crystal; symmetry; case; theory; remark; result; measured
rearranged form of bare monoclinic HfO2(001), after replacing 0.9 O per nm² by S; -; reaction O(surface) + 1/2 S2(g) → S(surface) + 1/2 O2(g), 1.05 nm² cell; HSE06//r²SCAN+rVV10; not checked against measurements; avg. reaction energy, zero to current coverage 1.37 eV; -
the 180° domain wall on (11-20) in wurtzite Al0.833Mg0.083Ti0.083N; -; the armchair inversion boundary, one random arrangement of 240 sites; r²SCAN+rVV10; -; "d_mean(Al) inside a domain 1.896 Å; d_mean(Mg) inside a domain 2.039 Å; d_mean(Ti) inside a domain 1.921 Å; mean bond distance around Al atoms at the domain wall 1.890 Å; mean bond distance around Mg atoms at the domain wall 2.033 Å; mean bond distance around Ti atoms at the domain wall 1.917 Å"; -
adsorbed Ir cluster of size n = 2 on Pt(111); -; lowest form found, unreacted with the surface; r²SCAN+rVV10; "this method missed its lab check; includes a change of the slab's own moment; the program warned about an electronic state"; "Eb/n relative to isolated adatoms (positive = attractive) 0.49 eV; reaction energy for cluster(N) → cluster(N−1) + isolated adatom, all adsorbed 0.98 eV"; -
amorphous indium gallium zinc oxide with an atomic ratio of In:Ga:Zn = 5:1:3; -; O atom (bonded to 1 In and 2 Ga at 1.85 to 2.24 Å), defect-free, quenched sample 3; HSE06 on r²SCAN geometries; "such values missed their lab check; a learned potential made the glass"; electric quadrupole coupling constant C_Q of the O-17 nucleus -4.96 MHz; -
hydroxylated α-Al2O3(0001), with 15.3 bridging OH per nm²; -; "band of the bend of OH bonded to two Al and Hf (mixed with the skeletal bend at CH bonded to two C; the 3rd highest in wavenumber of 3 such; 3 modes per cell) at the reacting site after the step O-H* + Hf(MeCp)2Me(OMe) → O-Hf(MeCp)2(OMe)* + CH4, 1.4 nm² cell"; rev-vdW-DF2; "such values missed their lab check in r2SCAN+rVV10; the product may have lower forms"; ω_harm (intensity-weighted mean) 842 cm-1; -
C_i at the asymmetric 64° GB (8 -9 1 12)/(3 2 -5 -18), hcp Ru; -; site ranked 21 of 106 from the most stable by a learned potential, 0.8 solute atoms per nm²; RPBE; not checked against measurements; impurity segregation energy from the most stable site in the ruthenium bulk (negative if the impurity is bound) -0.82 eV; -
AlN(10-10), with one NH2 on each top Al and one H on each top N; -; "band of the Al-N stretch of NH2 bonded to Al and Mo (mixed with the rock of NH2 bonded to Al and Mo; wag of NH2 bonded to Al; one mode per cell) at the reacting site after the step N-H* + MoO2Cl2 → N-MoO2Cl* + HCl, 0.9 nm² cell"; PBEsol; "not checked against measurements; the product may have lower forms"; absolute IR intensity A per cell (E-field perpendicular to the surface) 0.2 km/mol; -
a-SiCN:H with 39 at.% H (modeled as Si36N22C28H54); -; reaction Si-CH3 + NH3 → Si-NH2 + CH4 of one molecule with one Si-CH3 bond, at one 1.87 Å bond picked as typical, with the attacked Si bonded to 2 N and 2 C, and the leaving C to 3 H and 1 Si at angles of 110°, 111° and 113° to the bond; r²SCAN on r²SCAN+rVV10 geometries; "barely checked against measurements; the glass is a bond-switching model; probably about 0.2 eV too low, to judge by coupled cluster on molecules"; "saddle-point energy (isolated molecule + pristine glass taken as zero) 2.28 eV; barrier height from the molecule's lowest-energy configuration adjacent to the bond 1.77 eV"; -
SiBr2I* dissociation into SiBrI* and Br* on the Si-terminated C49-TiSi2(021) surface (a < c < b); -; -; harmonic transition-state theory on r²SCAN+rVV10//rev-vdW-DF2; "the same calculation in rev-vdW-DF2 missed its lab check on barriers; the surface itself rearranges; a bond is so stretched that an adsorbate may be little more than its pieces; the barrier may be far too high, as the path may not begin at the reactant's lowest pose"; "log₁₀ of the forward rate constant kf (s⁻¹) at 200 °C 6.2; log₁₀ of the forward rate constant kf (s⁻¹) at 300 °C 7.4; log₁₀ of the forward rate constant kf (s⁻¹) at 400 °C 8.2"; -
α-quartz SiO2; P3221; Ga on Si's site next to N on O's site, charge -1, spin 1/2, about C1 symmetry, nucleus: Si with 3 O at 1.62 to 1.63 Å and 1 N at 1.69 Å, 1.69 Å from the atom with the most spin; HSE06; -; "Voronoi spin population of the atom 0.019 electrons; s-orbital spin population in the atom's PAW sphere -0.005 electrons; PAW-sphere p spin population of the atom -0.004 electrons; Nd↑ − Nd↓ in the atom's PAW sphere 0.012 electrons"; -
gaseous TeF3; -; name: tellurium trifluoride; ωB97X-D3(BJ); -; "harmonic frequency ω_1 (of 6 modes, lowest first) 22 cm-1; harmonic frequency ω_2 (of 6 modes, lowest first) 200 cm-1; harmonic frequency ω_3 (of 6 modes, lowest first) 313 cm-1; harmonic frequency ω_4 (of 6 modes, lowest first) 574 cm-1; harmonic frequency ω_5 (of 6 modes, lowest first) 587 cm-1; harmonic frequency ω_6 (of 6 modes, lowest first) 693 cm-1"; -
AlSb; F-43m; Al-site Na; HSE06; "spin-orbit coupling matters here, and is left out; may be too deep"; "ε(0/-1) − Ev 0.35 eV; Ec − ε(0/-1) 1.40 eV; ε(-1/-2) − Ev 0.72 eV; Ec − ε(-1/-2) 1.04 eV"; -
(0001) face of wurtzite-structure ZnO after hydroxylation, carrying 5.6 OH bridges per nm²; -; "surface O atom (bonded to Zn, and to Hf of the adsorbate; 0.6 Å above the adsorbate-free surface's top heavy atom) beside the adsorbed product of the step O-H* + HfCl4 → O-HfCl3* + HCl, coverage 0.92 per nm²"; r²SCAN ΔSCF on r²SCAN+rVV10 geometries; "its lab check passed, but had no case like this; the slab has an unscreened polarization field; the product may have lower forms"; ΔBE_final(O 1s) vs. substrate peak 0.27 eV; -
LiIrGa2; Fm-3m; -; r²SCAN + spin-orbit coupling; not checked against measurements; "electron-phonon coupling parameter 0.873; λtr 0.861; ω_log 9.11 meV"; electron–phonon coupling constant 0.57 (polycrystal, by McMillan's formula, inverted McMillan formula from Tc and the Debye temperature)
interstitially incorporated K in amorphous TiO2; -; charge +1, mean over cells' lowest sites; r2SCAN; a learned potential made the glass; "atoms-in-molecules (AIM) charge on K 0.86 e; total spin moment of the cell 0 μ_B"; -
Mg on Hf's site in a stack of orthorhombic Hf0.5Zr0.5O2 between TiN(111) electrodes with 5.6 more O per nm²; -; 3.0 Å from the electrode's outer plane at interface 1, at a site bonded to 7 O, 6.3×10¹³ per cm²; PBEsol; "one site in one model; not checked against measurements"; formation energy at the electrode's Fermi level (against hcp Mg and hcp Hf) -0.21 eV; -